crystal; space group; case; theory; remark; result; experimental value
Cr3TaCN3; P3m1; +1.6% uniaxial strain along [0001], other dimensions held; PET-MAD-S 1.6 (machine-learned potential); without LO-TO splitting; highest-frequency Γ mode without LO–TO splitting 698 cm-1; -
ordered Zr₀.₅Ti₀.₅PtSi₂; Pm; -; PBE; -; V/N 15 Å³/atom; -
hexagonal Gd₂O₃; P-3m1; -3% uniaxial strain along [11-20]; PBE; -; net magnetization 2.8 Bohr magnetons per atom; -
TaNbV2N4; Pm; -0.75% uniaxial strain along [100]; PBE; -; "electronic DOS in a window of about ±0.4 eV centered on the Fermi energy 0.172 states/eV per atom; strain energy per atom 1.025 meV atom⁻¹; applied uniaxial stress (σ > 0 for tension) -4.262 GPa"; -
ordered CdSe₀.₅Te₀.₅; R3m; -; PBE; -; lowest ω_opt(Γ) (< 0 if imaginary) 31.45 cm-1; -
rock-salt ZrN; Fm-3m; -1.5% biaxial strain in the (001) plane; MACE-MPA-0 (machine-learned potential); -; V/N 12 Å³/atom; unstrained ZrN (Fm-3m): volume = 11.99 Å³/atom (diffraction)
Sr₂ScMnO₅F; Pmmm; on the lattice of Sr2GaMnO5F; HSEsol; -; net magnetization 0.3 Bohr magnetons per atom; -
In2O3; R3m; -; r2SCAN; without LO-TO splitting; highest-frequency Γ mode without LO–TO splitting 612 cm-1; In2O3 (cubic bixbyite, Ia-3): highest zone-centre phonon = 628 cm⁻¹ (powder, 300 K, Raman scattering)